According to PET-MAD-S 1.6 (machine-learned potential), MoTiSiGe3 [C2] (-2.25% biaxial strain in the (010) plane) (remark: without LO-TO splitting) has a highest-frequency Γ mode without LO–TO splitting of 379 cm^-1. At the HSE06 level, In4NPSbAs [I-4, #82] shows a calculated electronic band gap of 0.26 eV. According to PET-MAD-S 1.6 (machine-learned potential), ZrS2 [Pbca, #61] (remark: without LO-TO splitting) has a highest-frequency Γ mode without LO–TO splitting of 396 cm^-1. As measured, ZrS2 (1T trigonal (phase I), P-3m1) has a highest zone-centre phonon of 332.7 cm⁻¹ (powder, Raman scattering). At the PBEsol level, YZrTi2P2 [I4mm, #107] (at the lattice parameters of ScZrTi2P2) shows a calculated electronic band gap of 0.00 eV.